First-principles data

At the SevenNet-0 (machine-learned potential) level, a 2D form of Mo3S4Se2 shows a formation enthalpy of -0.86 eV/atom.
At the SevenNet-l3i5 (machine-learned potential) level, TiTa2W2Cr (No. 12) (+1.2% uniaxial strain along [100]) shows a strain energy per atom of 0.994 meV per atom and an axial stress under uniaxial loading (tensile positive) of 1.642 GPa.
According to PBEsol, TiNb2CN2 (No. 156) has a B0 of 311 GPa.
At the PET-MAD-S 1.6 (machine-learned potential) level, Ti2NbVN4 (C2/m) (+2.4% biaxial strain in the (001) plane) shows a strain energy per atom of 17.07 meV per atom and a ⟨σ∥⟩ (tension positive) of 11.39 GPa.
According to PBEsol, Ba3Sn2TiO9 (No. 123) (+1.6% biaxial strain in the (100) plane, other dimensions held) has an electron band mass of 0.23 m_e.
According to PBE, VBi6P4 (No. 186) has a magnetic moment per atom of 0.00 Bohr magnetons per atom.
According to HSEsol, Mo2VSnS8 (No. 187) has a largest atomic spin magnetic moment of 1.076 Bohr magnetons.
At the SevenNet-l3i5 (machine-learned potential) level, WMo3Si8 (No. 12) (-0.8% biaxial strain in the (001) plane) shows a strain energy per atom of 1.713 meV per atom and a ⟨σ∥⟩ (tension positive) of -2.524 GPa.
According to MS2, MnFe4B2P (No. 140) has a density of states N(E) averaged over approximately EF ± 0.4 eV of 0.529 states/eV per atom, a spin polarization near EF of -12.25 % and a largest atomic spin magnetic moment of 2.407 Bohr magnetons.
According to vdW-DF-C09, AuNiBi2 (No. 164) (remark: without LO-TO splitting) has an ω_max(Γ) of 166 1/cm.
At the LDA level, MgBi2TiO6 (No. 146) (+1.6% biaxial strain in the (0001) plane, other dimensions held) shows a calculated energy gap of 2.59 eV.
At the SevenNet-0 (machine-learned potential) level, SnSi3 (No. 115) (-1% biaxial strain in the (110) plane) shows a lowest optical phonon frequency at Γ (imaginary shown as negative) of 124.0 1/cm.
According to HSEsol, a 2D form of CrPCl (+1% uniaxial strain in its plane, at right angles to a shortest lattice vector) has a magnetic moment per atom of 0.67 Bohr magnetons per atom.
According to AM05, WC-type niobium nitride (No. 187) has a density of states N(E) averaged over approximately EF ± 0.2 eV of 0.118 states/eV per atom, an isotropically averaged Drude plasma energy of 1.686 eV, a ħω_p,ab of 1.780 eV, a Drude plasma energy ħω_p along the c axis of 1.480 eV, a direction-averaged ρλ of 55.90 10⁻¹⁶ Ω m² and a (ρλ)_ab of 50.77 10⁻¹⁶ Ω m². Measurements on NbN (Fm-3m) find a plasma energy of 7.17 eV (film, 295 K, Drude-Lorentz fit to published optical spectra), a plasma energy of 9.15 eV (film, Drude-Lorentz fit to a published dielectric function) and a plasma energy of 10.6 eV (film, ellipsometry).
According to MACE-MPA-0 (machine-learned potential), Mn6Zn2CSe (No. 123) has a GH of 35.52 GPa, a Young's modulus E in the Hill approximation of 94.87 GPa, an elastic tensor component C11 of 244.1 GPa, an elastic tensor component C12 of 15.04 GPa, an elastic tensor component C13 of 31.17 GPa and an elastic tensor component C33 of 221.4 GPa.
According to PET-OMAD-S (machine-learned potential), half-Heusler YNiBi (+3% biaxial strain in the (001) plane) has a lowest optical phonon frequency at Γ (imaginary shown as negative) of 128.5 1/cm.
At the r2SCAN level, GeSiO4 (No. 4) (+2.25% shear strain between [001] and [010]) shows a calculated Eg (direct) of 4.672 eV.
At the WC level, Fe5Co3Ni2 (No. 123) (remark: doubtful: it includes the strain energy of another functional's geometry) shows a formation enthalpy of 0.02 eV/atom.
At the vdW-DF-C09 level, Ga4AlP5 (R3m) shows a formation enthalpy of -0.42 eV/atom.
At the PBEsol level, inverse spinel magnesium gallate (No. 74) (+0.75% uniaxial strain along [001]) shows a volume of 10.2 Å^3/atom.
According to PET-OMat-S (machine-learned potential), Ru2Cu5Al5 (No. 146) has an elastic tensor component C44 of 57.28 GPa, an isotropic Poisson ratio (VRH) of 0.353, a polycrystalline P-wave velocity of 5.327 km s⁻¹, a transverse acoustic velocity vT in polycrystalline form of 2.540 km s⁻¹ and a Debye temperature (elastic) of 356.9 K.
At the CHGNet 0.3.0 (machine-learned potential) level, ScGa2AlO6 (No. 146) (-1% biaxial strain in the (0001) plane) shows a volume of 10.0 Å^3/atom.
According to PBE, Ni (nickel) has a magnetic moment per atom of 0.67 Bohr magnetons per atom. Experiment gives Ni (Fm-3m) a saturation moment per atom of 0.6 μB (bulk).
According to AM05, CdHgTe2 (No. 26) has a formation enthalpy of -0.27 eV/atom.